Simulation summary

Crystal	Symmetry	Case	Functional	Remark	Result	experiment
hexagonal AuPdO₂	P6₃/mmc	-	optPBE-vdW	-	electronic DOS in a window of about ±0.2 eV centered on the Fermi energy 0.728 states/eV per atom	-
chalcopyrite-type CuPN₂	-	-	r2SCAN+D3(BJ)	-	mean atomic volume 9.4 Å³/atom	-
PtRh	Pmmn	-	r2SCAN+SOC	-	mean atomic volume 14.5 Å³/atom	-
monoclinic magnesium titanium trioxide	C2/m	-	PBEsol	-	bulk modulus 121 GPa	MgTiO3 (R-3): bulk modulus = 161 GPa (single crystal, high-pressure single-crystal X-ray diffraction)
cubic MgPt₄Ba	F4̄3m	-	HSE12s+SOC	-	electronic DOS in a window of about ±0.2 eV centered on the Fermi energy 0.729 states/eV per atom	-
orthorhombic BeB₂C₂	Pnnm	-	HSE06	-	formation energy from the elements 0.00 eV atom⁻¹	-
orthorhombic Al₂ScB₂N₅	Imm2	on the lattice of GaAl2B2N5	PBEsol	-	lowest zone-center optical phonon frequency (negative if imaginary) 133.6 cm⁻¹	-
ZnPb3Te4	P-43m	-	HSE06	-	calculated energy band gap 0.33 eV	-
Hg5Zn2S7	I-4m2	-	PBEsol	without LO-TO splitting	ω_max(Γ) 287 cm⁻¹	-
orthorhombic Cu₂NiSc₃	Cmmm	-1.5% biaxial strain in the (001) plane	vdW-DF3-opt2	-	electronic DOS in a window of about ±0.2 eV centered on the Fermi energy 0.696 states/eV per atom	-
tetragonal CuAuCa₂	P4/mmm	-	optPBE-vdW	-	lowest zone-center optical phonon frequency (negative if imaginary) 45.54 cm⁻¹	-
CaNb2O6	C2/m	-	r2SCAN	-	electron effective mass m* 1.22 m_e	-
orthorhombic AgPt₅	Cmmm	-	SCAN+rVV10	-	electronic DOS in a window of about ±0.2 eV centered on the Fermi energy 0.951 states/eV per atom	-
trigonal Al₃NPAs	P3m1	at 16 GPa	PBEsol	-	mean atomic volume 15.4 Å³/atom	-
tetragonal Pt₂BaBAs	I4mm	-	PBEsol	without LO-TO splitting	ω_max(Γ) 428 cm⁻¹	-
NbRu2	P63/mmc	-	PBEsol	-	C33 477.6 GPa; C44 56.93 GPa; polarization-averaged intraband plasma energy 6.025 eV; in-plane Drude plasma frequency 6.427 eV; bare c-axis plasma frequency ωp,c 5.126 eV; directionally averaged resistivity–mean free path product 6.406 10⁻¹⁶ Ω m²	-